DFT results

C1 Ge2 Si5 (I-4) was studied in hybrid DFT (HSE06), where its highest zone-center phonon frequency of the computed cell equals 712.7 1/cm and its energy of mixing ΔE_mix (reference states: Ge3Si5 and C3Si5, both in space group I-42m) equals 64.63 meV atom⁻¹. TaNbV2N4 (Pmm2) was studied in DFT (r2SCAN), where its density of states within about 0.2 eV of the Fermi energy equals 0.087 states/eV per atom. Al2AsSb (P3m1) (-0.5% biaxial strain in the (0001) plane) was studied in LDA+SOC, where its energy relative to the unstrained structure equals 0.588 meV atom⁻¹ and its half-trace of the in-plane stress tensor (compression negative) equals -0.702 GPa. Within DFT-PBEsol, Al1 Ba1 Ga1 S4 (P4/nbm) is found to have an atomic volume of 24.9 Å^3/atom. SrAs2Se2S2 (P1) was studied in optB88-vdW, where its effective mass of electrons equals 0.30 m_e. Within PET-OMat-S (machine-learned potential), InBr2I (P63/mmc) is found to have a formation enthalpy of -0.54 eV atom⁻¹. Sc4BiTe4 (C2/m) was studied in TPSS, where its calculated energy band gap equals 0.00 eV. Within r2SCAN+SOC, F5 Pd1 Rb2 (P4/mmm) (-1.2% biaxial strain in the (100) plane) is found to have an atomic volume of 19.0 Å^3/atom. Within hybrid DFT (HSE06), Al1 La2 Te1 (Cmcm) (on the lattice of La2InTe) (remark: without LO-TO splitting) is found to have a highest phonon wavenumber at q = 0 (without LO–TO splitting) of 257 1/cm. Within MS-B86bl, Cu1 Ir2 Ru1 (Fm-3m) is found to have an atomic volume of 13.7 Å^3/atom. N5 Nb4 (I4/m) (+0.75% uniaxial strain along [100]) was studied in PBEsol+DMFT, where its maximum long-time d-shell magnetic moment in the paramagnetic phase equals 0.061 Bohr magnetons, its largest unscreened (instantaneous) d-shell local moment equals 1.552 Bohr magnetons and its m*/m_band equals 1.071. Within MACE-MPA-0 (machine-learned potential), PbSn2ZnSe2S2 (Cm) is found to have a formation enthalpy of -0.50 eV atom⁻¹. ilmenite-type ZnGeO3 (R-3) was studied in DFT-PBEsol, where its total (electronic + ionic) dielectric constant equals 15.2. Within DD-r2SCANH, Cd1 Mg1 Nb2 S7 (C2) is found to have a calculated energy band gap of 1.31 eV. H4 S2 Se1 Te1 Y4 (C2/m) was studied in optB88-vdW (remark: doubtful: it includes the strain energy of another functional's geometry), where its formation enthalpy equals -1.55 eV atom⁻¹. Au1 Ga1 Zn2 (P4/mmm) was studied in WC, where its calculated energy band gap equals 0.00 eV. Within DFT (r2SCAN), As4 Nb1 Ta1 (Cm) (+3% uniaxial strain along [001]) is found to have an energy relative to the unstrained structure of 11.98 meV atom⁻¹ and a uniaxial stress σ (positive in tension) of 6.902 GPa. Within r2SCAN+SOC, La1 Nb4 Ru6 Y1 (I4/mmm) is found to have an atomic volume of 17.7 Å^3/atom. Within PET-OMat-S (machine-learned potential), Al4 Hf3 Zr5 (Cm) is found to have an atomic volume of 20.9 Å^3/atom. Cs2 I4 Se1 (I4/mmm) (+1.2% biaxial strain in the (001) plane) was studied in DFT-PBEsol (remark: without LO-TO splitting), where its highest phonon wavenumber at q = 0 (without LO–TO splitting) equals 151 1/cm. Heusler FeCo2Ge was studied in DFT-PBEsol, where its atomic volume equals 11.3 Å^3/atom. F6 Hg1 K1 Na1 (P312) was studied in DFT (r2SCAN), where its formation enthalpy equals -1.88 eV atom⁻¹. cubic CeO2 (-4.5% biaxial strain in the (110) plane, other dimensions held) was studied in revTPSS, where its energy relative to the unstrained structure equals 83.58 meV atom⁻¹ and its half-trace of the in-plane stress tensor (compression negative) equals -24.01 GPa. Within PET-OMAD-S (machine-learned potential), Ba2 Ga2 O5 (C2/m) is found to have a softest optical mode frequency at q = 0 (negative if unstable) of 69.09 1/cm, an isotropic average of the lattice thermal conductivity tensor at room temperature of 2.202 W m⁻¹ K⁻¹ and a κl,avg (300 K, no isotope scattering) of 2.204 W m⁻¹ K⁻¹. Ga1 Ni1 Ti1 (P-62m) (+0.5% biaxial strain in the (10-10) plane) was studied in DFT (r2SCAN), where its density of states within about 0.2 eV of the Fermi energy equals 0.587 states/eV per atom, its energy relative to the unstrained structure equals 0.621 meV atom⁻¹ and its half-trace of the in-plane stress tensor (compression negative) equals 1.306 GPa. As1 Cs2 P1 Zn2 (C2/m) was studied in r2SCAN-L (remark: doubtful: it includes the strain energy of another functional's geometry), where its energy of mixing ΔE_mix (reference states: CsZnP and CsZnAs, both in space group P63/mmc) equals 3.429 meV atom⁻¹. Within DFT (r2SCAN), Bi2 Si1 Zn1 (I-42d) (remark: without LO-TO splitting) is found to have a highest phonon wavenumber at q = 0 (without LO–TO splitting) of 305 1/cm. Within r2SCAN+D3(BJ), NbSnS2Se2 (P-6m2) (at 1.5 GPa) is found to have an atomic volume of 21.3 Å^3/atom. Within hybrid DFT (HSE06), Cs1 N1 S3 (R3m) (remark: doubtful: the cell may not be fully relaxed) is found to have a calculated energy band gap of 0.86 eV. Within DFT (r2SCAN), C1 Mg1 Sc1 Sn1 Ti1 (Pmmm) is found to have an atomic volume of 16.8 Å^3/atom. Pb5SnS6 (C2/m) was studied in hybrid DFT (HSE06), where its highest zone-center phonon frequency of the computed cell equals 237.1 1/cm. In the lab, unstrained Mn2B (I4/mcm) shows a volume of 9.29 Å³/atom (diffraction). Mn2B (I4/mcm) (+2% biaxial strain in the (100) plane) was studied in MS0, where its atomic volume equals 8.6 Å^3/atom.